Compound & Symmetry & System & Functional & Volume [Å³ per atom] & lab value \\
\hline
cubic Zr$_{6}$In$_{2}$N & Fm-3m, #225 & - & r2SCAN-L & 20 & - \\
CaAg2In & Fm-3m & - & r2SCAN-L & 22 & - \\
FeSi-type PtAl & - & - & EAM (force field) & 15 & - \\
trigonal RaAs$_{2}$O$_{6}$ & P-31m, #162 & - & r2SCAN+D3(BJ) & 14 & - \\
Y3LuGaB3 & Cm & - & DFT (r2SCAN) & 18 & - \\
famatinite (Cu$_{3}$SbS$_{4}$) & - & - & AM05 & 19 & volume = 19.55 Å³/atom (diffraction) \\
tetragonal lithium gallium disulfide & I-42d, #122 & - & rev-vdW-DF2 & 20 & LiGaS2 (Pna21): volume = 20.01 Å³/atom (diffraction) \\
Mg3ZnO4 & P-6m2 & at 1.5 GPa & LAK & 11 & - \\
orthorhombic dilithium peroxide & Pnma, #62 & - & DFT (r2SCAN) & 8 & LiO (P63/mmc): volume = 8.47 Å³/atom (diffraction) \\
trigonal InAl$_{3}$N$_{3}$As & P3m1, #156 & - & DFT (r2SCAN) & 14 & - \\
orthorhombic Nb$_{11}$Os & Immm, #71 & at a pressure of 6 GPa & HISS & 17 & - \\
tetragonal Pb$_{3}$W$_{2}$N$_{6}$ & I4/mmm, #139 & - & DFT (PBEsol) & 15 & - \\
rhombohedral NiGeSb & R-3m, #166 & - & DFT (PBEsol) & 19 & - \\
triclinic Ba$_{2}$CaB$_{2}$Se$_{4}$S$_{2}$ & P-1, #2 & - & DFT (r2SCAN) & 26 & - \\
orthorhombic CaEuPdPtGe$_{6}$ & Amm2, #38 & - & hybrid DFT (HSE06) & 20 & - \\
rhombohedral Sr$_{6}$Ca$_{2}$N$_{4}$Se & R3m, #160 & (0001)-plane biaxial strain: -0.8% & hybrid DFT (HSE06) & 26 & - \\
MoN & P63/mmc & +1% uniaxial strain along [0001] & HSE12s & 10 & unstrained MoN (P63mc): volume = 10.01 Å³/atom (diffraction) \\
hexagonal Zr$_{3}$Cu$_{3}$SiGe$_{2}$ & P-62m, #189 & - & r2SCAN+D3(BJ) & 16 & - \\
rhombohedral bismuth chromite & R3c, #161 & - & DFT (r2SCAN) & 12 & BiCrO3 (C2/c): volume = 11.77 Å³/atom (80 K, diffraction) \\
rhombohedral zirconium disulphide & R-3m, #166 & - & vdW-DF & 25 & - \\
tetragonal Ag$_{2}$Pd$_{3}$Zn & P4/mmm, #123 & - & hybrid DFT (HSE06) & 16 & - \\
Ag3TaSe4 & P-43m & - & DFT (r2SCAN) & 30 & - \\
cubic Rh$_{3}$In & Pm-3m, #221 & - & rev-vdW-DF2 & 15 & - \\
monoclinic Cu$_{2}$Ga$_{2}$Se$_{3}$Te & C2, #5 & - & hybrid DFT (HSE06) & 23 & - \\